{"formula": "Th2Au2Zn", "sg": "P4/mbm", "xc": "r²SCAN", "calculated band gap Eg [eV]": 0.0}
{"formula": "Pt5HgAs", "sg": "P4/mmm", "xc": "r²SCAN", "formation enthalpy [eV per atom]": -0.1}
{"formula": "InTiTaO6", "sg": "Pc", "xc": "HSE", "cell volume per atom [Å^3/atom]": 12}
{"formula": "IrSb2", "sg": "P2_1/c", "xc": "r²SCAN", "cell volume per atom [Å^3/atom]": 22}
{"formula": "Rb2KBiF6", "sg": "C2/m", "xc": "HSE", "remark": "without LO-TO splitting", "highest-frequency Γ mode without LO–TO splitting [cm-1]": 438}
{"formula": "lanthanum tantalum oxynitride", "sg": "Imma", "experiment": "LaTaON2 (alloy, Imma): band gap = 2.0 eV (optical measurement); LaTaON2 (perovskite): optical gap = 2.0 eV (powder, 298 K, diffuse reflectance onset)", "xc": "HSE", "calculated smallest direct band-gap energy Eg,dir [eV]": 1.49, "calculated energy gap including spin-orbit interaction [eV]": 1.33, "volumetric mass density [g/cm^3]": 9.25, "energy above the lowest-energy combination of other phases [meV atom⁻¹]": 49}
{"formula": "NaCa3SbO6", "sg": "C2", "xc": "r²SCAN", "calculated smallest direct band-gap energy Eg,dir [eV]": 3.46}
{"formula": "Ge3TeI2Br2", "sg": "C2", "xc": "r²SCAN+rVV10", "ε(0)": 37}